[DFT-r2SCAN] FrK3F4 in No. 65 (remark: without LO-TO splitting): maximum zone-center phonon frequency (no LO-TO splitting) = 279 cm^-1
[DFT-PBEsol] cubic SrTiO3 in Pm-3m, +3.38% shear strain between [110] and [001] (remark: without LO-TO splitting): maximum zone-center phonon frequency (no LO-TO splitting) = 548 cm^-1; vs measured: unstrained SrTiO3 (cubic perovskite, Pm-3m): highest zone-centre phonon = 546 cm⁻¹ (earlier experimental reports)
[DFT-PBEsol] Sc4SnC2Sb in No. 187 (remark: without LO-TO splitting): maximum zone-center phonon frequency (no LO-TO splitting) = 553 cm^-1
[DFT-r2SCAN] GeTa3C3Sn in No. 38 (remark: without LO-TO splitting): maximum zone-center phonon frequency (no LO-TO splitting) = 643 cm^-1
[DFT-PBEsol] Ba3PtAu2P3 in No. 155 (remark: without LO-TO splitting): maximum zone-center phonon frequency (no LO-TO splitting) = 309 cm^-1
[PET-OMat-S+D3(BJ) (machine-learned potential)] Rb2TiCl4Br2 in I4/mmm, +2.4% biaxial strain in the (001) plane (remark: without LO-TO splitting): maximum zone-center phonon frequency (no LO-TO splitting) = 318 cm^-1
[DFT-PBEsol] In2Al2P3Sb in Cm (remark: without LO-TO splitting): maximum zone-center phonon frequency (no LO-TO splitting) = 430 cm^-1
[rigid-ion Morse (force field)] Sr3Sc4O9 in No. 146 (remark: doubtful; without LO-TO splitting): maximum zone-center phonon frequency (no LO-TO splitting) = 811 cm^-1
[DFT-PBEsol] ZnCN2 in No. 122, -1% strain applied along the [110] axis (remark: without LO-TO splitting): maximum zone-center phonon frequency (no LO-TO splitting) = 2092 cm^-1
[DFT-HSE06] C54 TiGe2 in No. 70, under uniaxial strain of -1.5% in the [001] direction, other dimensions fixed (remark: without LO-TO splitting): maximum zone-center phonon frequency (no LO-TO splitting) = 345 cm^-1
[DFT-PBEsol] monoclinic Ba2BiTaO6, -1% strain applied along the [001] axis (remark: without LO-TO splitting): maximum zone-center phonon frequency (no LO-TO splitting) = 763 cm^-1
[DFT-PBEsol] TiMoSi2 in No. 12 (remark: without LO-TO splitting): maximum zone-center phonon frequency (no LO-TO splitting) = 417 cm^-1